[r2SCAN+U] Mn3F8 (P2_1/c): bulk modulus B_0 = 41 GPa
[r2SCAN] Ti9PbSi2C6 (R3m): bulk modulus B_0 = 179 GPa
[r2SCAN+U] Cu3MnRh4O9 (P-6m2): bulk modulus B_0 = 193 GPa
[r2SCAN+U] Fe2O3 (C2/c): bulk modulus B_0 = 173 GPa; vs experiment: Fe2O3 (corundum type (alpha), R-3c): bulk modulus = 207 GPa (single crystal, single-crystal XRD compression)
[r2SCAN+rVV10] RhBi2 (P-1): bulk modulus B_0 = 48 GPa
[r2SCAN] Ni3BeSi4 (P-1): bulk modulus B_0 = 180 GPa
[r2SCAN] Pb2PoS (P6_3/mmc): bulk modulus B_0 = 46 GPa
[r2SCAN] Li2BeSi3 (I-42d): bulk modulus B_0 = 71 GPa
[r2SCAN+U] Mg3NiFe2Sc2Mo4O16 (P2/m): bulk modulus B_0 = 168 GPa
[r2SCAN] K3OsNb2O6(BO3)2 (Amm2): bulk modulus B_0 = 161 GPa
[r2SCAN] FeRuO4 (P2_12_12): bulk modulus B_0 = 203 GPa
[r2SCAN] PtCrO4 (I41md): bulk modulus B_0 = 253 GPa